Computed values

We ran HSE on a W substitutional on Si (W(Si)) in SiC2N4 in Pn-3m (substituted fraction x = 1/8) and found that its calculated largest spacing between adjacent energy levels near the Fermi level is 2.018 eV, its calculated energy separation between the highest filled and lowest empty states is 1.721 eV, its net magnetic moment of the simulation cell (spin only) is 2 Bohr magnetons and its largest local magnetic moment (spin contribution) is 0.609 Bohr magnetons.
We ran GGA-PBEsol on MgBeZn2Te4 in P3m1 and found that its calculated largest spacing between adjacent energy levels near the Fermi level is 1.651 eV and its calculated energy separation between the highest filled and lowest empty states is 1.651 eV.
We ran HSE on a neutral H interstitial in Ag3TiF7 in R3m (33-atom cell) and found that its calculated largest spacing between adjacent energy levels near the Fermi level is 2.905 eV and its calculated energy separation between the highest filled and lowest empty states is 0.000 eV.
We ran r²SCAN on a Zn substitutional on Al (Zn(Al)) (site 2 of 4) in InGaAl4As6 in Pm (substituted fraction x = 1/16) and found that its calculated largest spacing between adjacent energy levels near the Fermi level is 1.502 eV and its calculated energy separation between the highest filled and lowest empty states is 0.000 eV.
When a Pb substitutional on Ga (Pb(Ga)) (site 2 of 2) in ordered In0.4Ga0.6N in Imm2 (substituted fraction x = 1/9) is calculated with HSE, the calculated largest spacing between adjacent energy levels near the Fermi level is 0.958 eV and the calculated energy separation between the highest filled and lowest empty states is 0.000 eV. Measurements on In0.4Ga0.6N (alloy, P63mc) find a band gap of 2.05 eV (film, optical transmission).
We ran HSE on neutral antisite Sn on the Pt sublattice (Sn(Pt)) in SnPt2S2Se4 in C2/m (27 atoms per supercell) and found that its calculated largest spacing between adjacent energy levels near the Fermi level is 1.147 eV and its calculated energy separation between the highest filled and lowest empty states is 1.147 eV.
We ran N12 on a neutral Al-on-Ga antisite in GaAl7P8 in P3m1 (64-atom cell) and found that its calculated largest spacing between adjacent energy levels near the Fermi level is 1.932 eV and its calculated energy separation between the highest filled and lowest empty states is 1.932 eV.
We ran HSE on a neutral In monovacancy (V(In)) in CaInO2Cl in C2/m (30 atoms per supercell) and found that its calculated largest spacing between adjacent energy levels near the Fermi level is 1.847 eV, its calculated energy separation between the highest filled and lowest empty states is 1.659 eV, its net magnetic moment of the simulation cell (spin only) is 3 Bohr magnetons and its largest local magnetic moment (spin contribution) is 0.730 Bohr magnetons.
When Sc8In2Ga2ON11 in Cm is calculated with DFT-LDA, the calculated largest spacing between adjacent energy levels near the Fermi level is 0.876 eV and the calculated energy separation between the highest filled and lowest empty states is 0.000 eV.
We ran r²SCAN on a Na substitutional on Ag (Na(Ag)) in AgAlS2 in P3m1 (doped with 25% sodium) and found that its calculated largest spacing between adjacent energy levels near the Fermi level is 2.352 eV and its calculated energy separation between the highest filled and lowest empty states is 2.352 eV. In experiments on undoped AgAlS2 (I-42d), the band gap is 3.13 eV (single crystal, room-temperature gap).
We ran r²SCAN on a P substitutional on As (P(As)) (next to 2 Al and 2 B) in Al3B2As5 in Cm (substituted fraction x = 1/25) and found that its calculated largest spacing between adjacent energy levels near the Fermi level is 0.997 eV and its calculated energy separation between the highest filled and lowest empty states is 0.997 eV.
We ran HSE on an Al substitutional on Ge (Al(Ge)) in Ag2In2GeSe6 in Cc (substituted fraction x = 1/4) and found that its calculated largest spacing between adjacent energy levels near the Fermi level is 1.312 eV and its calculated energy separation between the highest filled and lowest empty states is 0.000 eV. In the lab, undoped Ag2In2GeSe6 (Cc) shows a band gap of 1.62 eV (100 K, optical absorption edge).
When a neutral Rb monovacancy (V(Rb)) in Rb2OsF2Cl4 in C2/m (36 atoms per supercell) is calculated with B3LYP, the calculated largest spacing between adjacent energy levels near the Fermi level is 0.992 eV, the net magnetic moment of the simulation cell (spin only) is 9 Bohr magnetons and the largest local magnetic moment (spin contribution) is 1.368 Bohr magnetons.
We ran HSE on an As substitutional on Te (As(Te)) (site 3 of 4) in Cd3SeTe2 in Cm (substituted fraction x = 1/12) and found that its calculated largest spacing between adjacent energy levels near the Fermi level is 1.160 eV and its calculated energy separation between the highest filled and lowest empty states is 0.000 eV.
When neutral Cu at an interstitial site (Cu(i)) in SnGe4O9 in C2 (28 atoms per supercell) is calculated with DFT-LDA (remark: doubtful: the moment doesn't fit the electron count, so bands are partly filled on this k-mesh), the calculated largest spacing between adjacent energy levels near the Fermi level is 1.542 eV and the calculated energy separation between the highest filled and lowest empty states is 0.000 eV.
We ran HSE on Y2Sc5InN8 in R3m and found that its calculated largest spacing between adjacent energy levels near the Fermi level is 1.183 eV and its calculated energy separation between the highest filled and lowest empty states is 1.183 eV.
When a neutral Na vacancy in NaO in Cmce (32-atom cell) is calculated with r2SCAN+D3(BJ), the calculated largest spacing between adjacent energy levels near the Fermi level is 3.108 eV and the calculated energy separation between the highest filled and lowest empty states is 0.000 eV.
When Li3Ba2NbN4 in C2/c is calculated with AM05, the calculated largest spacing between adjacent energy levels near the Fermi level is 2.434 eV and the calculated energy separation between the highest filled and lowest empty states is 2.434 eV.
We ran r2SCANh on a B substitutional on C (B(C)) in TiC2O6 in P21/c (doped with 25% boron) (remark: doubtful: it relaxed to a cell whose proportions differ from the given one's by over 8%) and found that its calculated largest spacing between adjacent energy levels near the Fermi level is 2.276 eV, its calculated energy separation between the highest filled and lowest empty states is 1.443 eV, its net magnetic moment of the simulation cell (spin only) is 1 Bohr magnetons and its largest local magnetic moment (spin contribution) is 0.351 Bohr magnetons.
We ran r²SCAN on neutral antisite Rb on the Au sublattice (Rb(Au)) in RbK3Au2P2 in Pm (32 atoms per supercell) and found that its calculated largest spacing between adjacent energy levels near the Fermi level is 0.936 eV and its calculated energy separation between the highest filled and lowest empty states is 0.936 eV.
When a C substitutional on N (C(N)) (next to 1 Al and 2 Si) in SrAlSiN3 in P21 (substituted fraction x = 1/24) is calculated with HSE, the calculated largest spacing between adjacent energy levels near the Fermi level is 2.729 eV, the calculated energy separation between the highest filled and lowest empty states is 1.753 eV, the net magnetic moment of the simulation cell (spin only) is 1 Bohr magnetons and the largest local magnetic moment (spin contribution) is 0.338 Bohr magnetons.
When a neutral native As interstitial (As(i)) in Al5As3Se3 in Pm (33 atoms per supercell) is calculated with HSE (remark: doubtful), the calculated largest spacing between adjacent energy levels near the Fermi level is 0.769 eV.
When LiSrCrF6 in P312 is calculated with GGA-PBEsol, the calculated largest spacing between adjacent energy levels near the Fermi level is 2.289 eV and the calculated energy separation between the highest filled and lowest empty states is 2.289 eV.
We ran HSE on Rb2TlInI4 in P2/m and found that its calculated largest spacing between adjacent energy levels near the Fermi level is 3.382 eV and its calculated energy separation between the highest filled and lowest empty states is 3.382 eV.